First-principles data

r2SCAN meta-GGA run on GaNi2Ti in P4/mmm, (001) biaxial strain, ε = +1.6% finished: volume = 12.9 Å³ per atom [expt.: unstrained GaNi2Ti (Fm-3m): volume 12.71 Å³/atom (diffraction)]
PBEsol+DMFT run on PdFePt2 in Imm2 finished: largest lasting moment of a d shell in the paramagnet = 2.788 μB, largest instantaneous moment of a d shell = 2.949 μB
PET-MAD-S 1.6 (machine-learned potential) run on In2Ta3Te6 in R32 finished: volume = 29.1 Å³ per atom
MACE-MPA-0 (machine-learned potential) run on Ni3Rh3Al2 in Pmmm finished: lowest optical phonon at the zone centre (negative if imaginary) = 63.68 cm⁻¹
SOGGA run on Sn7Ge7Si2 in P3m1, under biaxial strain of -3% in the (10-10) plane, other dimensions fixed finished: energy relative to the unstrained cell = 23.92 meV/atom, mean in-plane stress, positive in tension = -4.849 GPa
SevenNet-l3i5 (machine-learned potential) run on GeSc2HfO6 in P-6m2 finished: elastic constant C44 = 48.84 GPa, Poisson's ratio (Hill average) = 0.398, longitudinal speed of sound in a polycrystal = 5.659 km/s, transverse speed of sound in a polycrystal = 2.327 km/s, elastic Debye temperature = 333.4 K
optB88-vdW run on W2Mo2CrN5 in P3m1, at 5 GPa finished: density of states within about 0.4 eV of the Fermi level = 0.639 states/eV per atom
HSE06 hybrid DFT run on Sn2TiS6 in P-31m finished: calculated band gap = 0.98 eV
r2SCAN+rVV10 run on NiMnO2F2 in Cmmm (remark: not the ground state) finished: net magnetic moment = 0.83 μB per atom
DFT-LDA run on CdI2-type FeBr2, ferromagnetic alignment finished: calculated band gap = 0.00 eV
SCAN run on CdIr2Sc in Fm-3m finished: density of states within about 0.2 eV of the Fermi level = 0.490 states/eV per atom, mean Fermi velocity = 6.514 10⁵ m/s
DFT (PBEsol) run on CdSnO3 in R-3c, +1% biaxial strain in the (0001) plane finished: calculated band gap = 0.66 eV [expt.: unstrained CdSnO3 (Pnma): optical gap 3.0 eV (at an unstated temperature)]
DFT (PBEsol) run on KAgPtF6 in P312 finished: bulk modulus = 24 GPa
MACE-MPA-0 (machine-learned potential) run on Sn2Si4C3Ge3 in Pmm2 (remark: without LO-TO splitting) finished: highest zone-center phonon frequency = 640 cm⁻¹
rVV10 run on SnTaNbTe6 in Cm (remark: doubtful) finished: density of states within about 0.2 eV of the Fermi level = 0.399 states/eV per atom
PET-OMat-S (machine-learned potential) run on Al3CuAs2S2 in P-4m2 finished: shear modulus (Hill average) = 37.62 GPa, Young's modulus (Hill average) = 96.12 GPa, elastic constant C11 = 136.2 GPa, elastic constant C12 = 28.58 GPa, elastic constant C13 = 54.79 GPa, elastic constant C33 = 100.2 GPa
SevenNet-0 (machine-learned potential) run on BaSnZrTiO6 in P4mm (remark: without LO-TO splitting) finished: highest zone-center phonon frequency = 800 cm⁻¹
PBEsol+SOC run on TlU2Se6 in Immm, (001) biaxial strain, ε = +2.4% finished: density of states within about 0.2 eV of the Fermi level = 1.350 states/eV per atom, largest spin moment on one atom = 1.404 μB, largest orbital moment on one atom, in size = 1.950 μB
HSE06 hybrid DFT run on HfO2 in Pbca finished: calculated smallest direct gap = 5.999 eV [expt.: HfO2 (monoclinic, P21/c): smallest direct gap 5.61 eV (powder, 300 K, diffuse reflectance)]
HSEsol run on Au2Ag2Pt in Cm, in the PtCd2Ag2 lattice finished: density of states within about 0.2 eV of the Fermi level = 0.252 states/eV per atom
DFT-LDA run on Re3TaS5Te3 in Pm (remark: doubtful: it includes the strain energy of another functional's geometry) finished: formation energy = -0.53 eV per atom
DFT (PBEsol) run on CoIr2W in Ama2 (remark: without LO-TO splitting) finished: highest zone-center phonon frequency = 234 cm⁻¹
sX-LDA run on HfZrPtS6 in P3m1 finished: calculated band gap = 0.75 eV
SCAN run on KMnSb in P4/nmm finished: net magnetic moment = 0.00 μB per atom